DFT results

zinc blende magnesium telluride, Ge substituting for Mg, 1 in every 27 substituted | mTASK | calculated maximum gap around the Fermi energy 2.725 eV | calculated E_gap (HOMO-LUMO) 2.725 eV; vs experimental value: undoped MgTe (F-43m): band gap = 3.5 eV (quoted in the Experimental column of Table 1)
Cu2 Ge1 Hg1 S3 Te1 (No. 8), Sb substituting for Te, 1 in every 4 substituted | HSE06 hybrid DFT | calculated maximum gap around the Fermi energy 0.503 eV | calculated E_gap (HOMO-LUMO) 0.503 eV | net spin magnetisation per cell 1 μB | maximum spin magnetic moment on a single atom 0.216 μB
ilmenite-type magnesium metatitanate, Te substituting for Ti, 1 in every 8 substituted | TPSSh | calculated maximum gap around the Fermi energy 2.599 eV | calculated E_gap (HOMO-LUMO) 2.599 eV; vs experimental value: undoped MgTiO3 (geikielite, R-3): band gap = 3.7 eV
Al1 As1 B3 P3 (No. 6), neutral vacant B site (next to 4 P), cell size N_atoms = 32 | N12 | calculated maximum gap around the Fermi energy 0.602 eV | calculated E_gap (HOMO-LUMO) 0.000 eV